S<sub>2</sub>SeTe<sub>2</sub>Zn<sub>5</sub> in C222<sub>1</sub>, no. 20; PBE; average volume per atom 24.4 Å^3/atom
Cu2O in Pn-3m, -3% uniaxial strain along [111]; PBEsol; strain energy per atom 0.493 meV atom⁻¹; σ<sub>uniaxial</sub> (tensile > 0) -0.331 GPa
Ag<sub>2</sub>GeS<sub>4</sub>Zn in I-42m, no. 121; r2SCAN; orientationally averaged effective hole mass (harmonic average) 0.399 m₀
FeMnNi<sub>6</sub> in P4/mmm, no. 123, under biaxial strain of +1% in the (001) plane; PET-OMat-S (machine-learned potential); strain energy per atom 1.498 meV atom⁻¹; mean in-plane normal stress in the tension-positive convention 2.106 GPa
Ga<sub>3</sub>InN<sub>4</sub> in Amm2, no. 38; PET-OMat-S (machine-learned potential); enthalpy of formation -0.32 eV/atom
ordered GeS$_{0.25}$Se$_{0.25}$Te$_{0.5}$ in Pm, No. 6, at 4.5 GPa; LDA; theoretical bandgap 0.00 eV
SnSi2 in Fm-3m; PBEsol+SOC; density of electronic states g(E) within roughly 0.2 eV on either side of the Fermi level 0.593 states/eV per atom; average v<sub>F</sub> 10.95 10⁵ m/s
BaHf<sub>2</sub>O<sub>6</sub>Sr in P4/mmm, no. 123, 67% unlike-species pairs, P4/mmm ordering; PBE; energy per atom referenced to the P4/mmm-ordered phase with 33% unlike pairs 1.645 meV atom⁻¹
B<sub>8</sub>FeMn in P2/m, no. 10; PBEsol; calculated density 4.625 g/cm³; ⟨d<sub>NN</sub>⟩ 1.762 Å; length of lattice vector a 4.518 Å; unit cell dimension b 2.964 Å; unit-cell parameter c 5.289 Å; ∠(a, c) of the conventional cell 90.05 deg
AsIn<sub>2</sub>P<sub>2</sub>Sc in P-6m2, no. 187; rSCAN; theoretical bandgap 0.00 eV
chromium arsenate (CrAsO<sub>4</sub>) in I-4, no. 82; r2SCAN; density of electronic states g(E) within roughly 0.2 eV on either side of the Fermi level 0.678 states/eV per atom; spin polarization near E<sub>F</sub> 100 %; largest atomic spin magnetic moment 2.348 μB
K<sub>2</sub>NbO<sub>6</sub>Ta in P4/mmm, no. 123, pressure: 4 GPa; PBEsol; theoretical direct band gap 1.992 eV
PbSSeSn in P4/mmm, no. 123; MACE-MPA-0 (machine-learned potential); enthalpy of formation -0.48 eV/atom
NbSe2, sheet, +1% uniaxial strain in its plane, at right angles to a shortest lattice vector; optB88-vdW; density of electronic states g(E) within roughly 0.2 eV on either side of the Fermi level 0.947 states/eV per atom; strain energy per atom 0.890 meV atom⁻¹; uniaxial membrane stress (negative in compression) 0.770 N/m
AuCu3Ge4 in P2/m, +3% uniaxial strain along [100], other dimensions held; PBEsol; density of electronic states g(E) within roughly 0.2 eV on either side of the Fermi level 0.359 states/eV per atom; strain energy per atom 7.802 meV atom⁻¹; σ<sub>uniaxial</sub> (tensile > 0) 5.268 GPa
Ga<sub>2</sub>O<sub>5</sub>Si in Pnma, no. 62; PBEsol (remark: doubtful: it includes the strain energy of another functional's geometry); enthalpy of formation -2.21 eV/atom
Mg2Cd3SeTe4 in Cm, -1.5% uniaxial strain along [010]; PBE0@PBE; theoretical direct band gap 2.444 eV
Co<sub>3</sub>Ge<sub>4</sub>Pd in Pm, no. 6; PET-OMat-S (machine-learned potential) (remark: without LO-TO splitting); highest Γ-point phonon frequency 291 cm^-1
Ta2NbMoCo8 in P3m1; PET-OMat-S (machine-learned potential); arithmetic mean of the Voigt and Reuss shear moduli 99.18 GPa; modulus of elasticity (Hill average) 256.4 GPa; elastic stiffness coefficient c<sub>11</sub> 368.7 GPa; elastic stiffness coefficient c<sub>12</sub> 136.5 GPa; elastic stiffness coefficient c<sub>13</sub> 126.9 GPa; elastic stiffness coefficient c<sub>33</sub> 339.1 GPa
rhombohedral molybdenum disulfide; LDA; average volume per atom 16.9 Å^3/atom; vs measured: volume = 17.68 Å³/atom (diffraction)
In<sub>2</sub>Se<sub>4</sub>Sn in I-4m2, no. 119; PBEsol; theoretical bandgap 0.00 eV
cubic perovskite lanthanum aluminate, under biaxial strain of -2.25% in the (001) plane; PBE; theoretical bandgap 3.08 eV; vs measured: unstrained LaAlO3 (rhombohedral perovskite, R-3c): band gap = 5.5 eV (single crystal, 300 K, VUV optical absorption)
BiCu<sub>4</sub>LiO<sub>4</sub> in C2, no. 5, under biaxial strain of -1% in the (001) plane; PBEsol; orientationally averaged effective hole mass (harmonic average) 1.547 m₀; strain energy per atom 0.703 meV atom⁻¹; mean in-plane normal stress in the tension-positive convention -0.646 GPa
AlW<sub>7</sub> in Cmmm, no. 65; MACE-MPA-0 (machine-learned potential); average volume per atom 15.8 Å^3/atom
clausthalite (lead selenide), under biaxial strain of +1.6% in the (001) plane; GFN1-xTB (tight binding); average volume per atom 26.8 Å^3/atom; vs measured: unstrained PbSe (Fm-3m): volume = 28.71 Å³/atom (diffraction)
C<sub>2</sub>ScV in R-3m, no. 166, under biaxial strain of +1.2% in the (10-10) plane; RPBE; density of electronic states g(E) within roughly 0.2 eV on either side of the Fermi level 0.220 states/eV per atom; average v<sub>F</sub> 4.175 10⁵ m/s
HfTa2W2Cr in C2/m; PBE; density of electronic states g(E) within roughly 0.2 eV on either side of the Fermi level 0.465 states/eV per atom
vanadium disilicide (VSi<sub>2</sub>) in I4/mmm, no. 139; optB88-vdW; average volume per atom 13.1 Å^3/atom; vs measured: VSi2 (P6422): volume = 12.82 Å³/atom (diffraction)
CdSe<sub>3</sub>Zn<sub>2</sub> in P3m1, no. 156; PBE0@PBE; theoretical bandgap 2.41 eV
GeSi<sub>3</sub>TaW<sub>3</sub> in Pmm2, no. 25, under biaxial strain of -2.4% in the (100) plane; LDA; density of electronic states g(E) within roughly 0.2 eV on either side of the Fermi level 0.559 states/eV per atom
sodalite-type tetracalcium trialuminate, under biaxial strain of -3% in the (001) plane; PBE; theoretical bandgap 3.99 eV
zincblende indium arsenide in F-43m, no. 216, under biaxial strain of +0.75% in the (110) plane; PBE; calculated density 5.305 g/cm³; ⟨d<sub>NN</sub>⟩ 2.678 Å; minimum distance from As to its nearest neighbors 2.678 Å; d<sub>max</sub> from As to its first coordination shell 2.686 Å; strain along the (110) plane normal -0.528 %; vs measured: unstrained InAs (zincblende, F-43m): density = 5.67 g/cm³ (300 K)